DFT results

| Compound | Space group | System | Theory | Result | observed |
|---|---|---|---|---|---|
| monoclinic Al72O71N24S | Cm | - | an optimally tuned hybrid | theoretical band gap 6.19 eV | - |
| Ho6Cu2In | Immm | - | r2SCAN | shear modulus 27 GPa; Young's modulus 71 GPa | - |
| orthorhombic manganese orthovanadate | - | - | r2SCAN | formation energy -2.37 eV/atom | - |
| rhombohedral HfTa3C4 | R-3m | - | r2SCAN | bulk modulus 316 GPa | - |
| tetragonal La2MoO6(112) slab | I41/acd | - | r²SCAN+rVV10 | surface energy 0.88 J/m2 | - |
| Ta2Nb5W5 | C2/m | - | r2SCAN | volume 17.0 Å³/atom | - |
| orthorhombic Te6O11Cl2 | Cmcm | - | r²SCAN+rVV10 | formation energy -1.11 eV/atom | - |
| scheelite-type sodium bismuth tungstate | I-4 | - | HSE06+D3 | theoretical least direct gap 4.72 eV; theoretical band gap with spin-orbit coupling 3.63 eV; density 7.82 g/cm³; energy above competing phases -5 meV/atom | NaBiW2O8 (alloy, I41/a): band gap = 3.5 eV (300 K, optical transmission) |
| PbZrO4 | I41/a | - | r²SCAN+rVV10 | density 8.31 g/cm³; energy above competing phases 38 meV/atom; cohesive energy 5.76 eV/atom | - |
| tetragonal SrTi2Nb2O6 | P4/mmm | - | r2SCAN | shear modulus 103 GPa; Young's modulus 264 GPa | - |
| Sc4V23HgGe24 | C2 | - | r2SCAN | density 6.88 g/cm³; energy above competing phases 42 meV/atom; cohesive energy 4.59 eV/atom; states at Fermi level 0.34 per eV per atom | - |
| orthorhombic YPd3Al2 | Imma | - | r²SCAN+rVV10 | bulk modulus 131 GPa | - |
| orthorhombic indium monoselenide | Pnnm | - | r²SCAN+rVV10 | bulk modulus 32 GPa | InSe (phase not stated): bulk modulus = 24 GPa |
| tetragonal ScCuIn2 | I4/mmm | - | r2SCAN | density 7.24 g/cm³; energy above competing phases 11 meV/atom; cohesive energy 3.55 eV/atom; states at Fermi level 0.29 per eV per atom | - |
| monoclinic Sr4PI5 | C2/m | temperature: 300 | self-consistent phonons (a learned potential corrected by r²SCAN, on DFT's structure as the potential relaxed it when warm) | temperature from which it is stable by SCPH in a potential corrected to r2SCAN 0.0 K; anharmonicity σ, without zero-point motion, at 300 K by SCPH in a potential corrected to r2SCAN 0.25 | - |
| monoclinic Mg2ZnTe3 | Cc | - | r²SCAN+rVV10 | magnetic moment 0.00 μB/atom | - |